Calculated properties

LDA predicts that a sheet of FeCuO4 has a magnetization M of 0.4 μB per atom.

PBE+U predicts that BaGd2Ta2O9 in Aea2 has a maximum spin magnetic moment on a single atom of 6.840 μB.

PBEsol gives CaCuO2 in P4/mmm (+3.6% biaxial strain in the (001) plane) a calculated band gap of 0.0 eV. When unstrained CaCuO2 (P4/mmm) is measured, the band gap is 1.5 eV.

PET-OMat-S (machine-learned potential) gives TlCdLaMoO₆ in F-43m a cell volume per atom of 14 Å³ per atom.

rev-vdW-DF2 gives CoNiI4 in C2/m a cell volume per atom of 28 Å³ per atom.

r²SCAN gives GaAl2As2P in P3m1 a bulk modulus B of 80 GPa.

WC predicts that MgHgSe2 in P3m1 has a bulk modulus B of 48 GPa.

PBE gives ordered Sn₀.₅Ge₀.₅Te in Cm a calculated band gap of 0.5 eV.

HSE06@PBE gives SiO₂ (silica) in Pna2₁ a calculated band gap of 7.5 eV. Experimentally, SiO2 (P3221) has an optical gap of 9.65 eV (low-loss EELS onset).

PBE+D3 predicts that InGa2AlO6 in R3 (-3% biaxial strain in the (0001) plane) has an electron effective mass m* of 0.27 m0.

PBEsol predicts that Cd₄SeSTe₂ in Pm (under biaxial strain of +2.4% in the (001) plane, other dimensions fixed) has a strain-induced change in total energy of 9.762 meV atom⁻¹ and a mean in-plane stress (negative in compression) of 2.252 GPa.

RPBE gives Fe₃CoPt₃Ni₅ in Pmm2 a magnetization M of 1.3 μB per atom.

PBE predicts that Mo₃Fe₂CoC in Fd-3m has a calculated E_CBM − E_VBM over the mesh k-points only (may exceed the true Eg, taken as 0 if below 0.1 eV) of 0.00 eV.

LAK gives TaO₂ (tantalum dioxide) in Fm-3m (under 6 GPa pressure) a cell volume per atom of 10 Å³ per atom. Experimentally, TaO2 (I41/a) at ambient pressure has a volume of 11.31 Å³/atom (diffraction).

HSE06@PBE predicts that La₃AgGeS₇ in P6₃ ((0001)-plane biaxial strain: +1%) has a calculated band gap of 3.4 eV. As measured, unstrained La3AgGeS7 (hexagonal, P63) has a band gap of 2.5 eV.

PET-OMat-S+D3(BJ) (machine-learned potential) gives stannite copper cadmium tin sulfide a cell volume per atom of 21 Å³ per atom.

WC gives a free-standing 2D crystal of VSe₂ (vanadium diselenide) a vacuum work function of 5.0 eV.

PBEsol predicts that MgCl₂ (magnesium chloride) in Pnnm has a lowest zone-center optical phonon frequency (negative if imaginary) of 58.06 1/cm.

r²SCAN predicts that rock-salt CaSe in Fm-3m has a Tm of 2503 K. In the lab, it shows a melting point of 1673 K.

PBE predicts that HfNi₂Si₂ in I4/mmm ((001)-plane biaxial strain: +1.6%) has a unit-cell parameter a of 3.812 Å, a c of 9.530 Å, a density of 8.441 g/cm3, an avg. NN distance rNN of 2.401 Å, a smallest first-neighbour distance of silicon of 2.269 Å and a distance from Si to its farthest first-shell neighbor of 2.305 Å.

PET-MAD-S 1.6+D3(BJ) (machine-learned potential) gives Ga2SeS in P63mc a cell volume per atom of 23 Å³ per atom.

WC gives ZrNb₂MoN₄ in P2/m a cell volume per atom of 11 Å³ per atom.

optB86b-vdW predicts that NbSeTe in P3m1 ((0001)-plane biaxial strain: +2.25%) (remark: doubtful) has a D(E) averaged from about 0.4 eV below to about 0.4 eV above EF of 0.760 states/eV per atom.

r²SCAN predicts that WS₃ (tungsten trisulfide) in P6/mmm (under 2 GPa pressure) has a D(E) averaged from about 0.4 eV below to about 0.4 eV above EF of 0.480 states/eV per atom.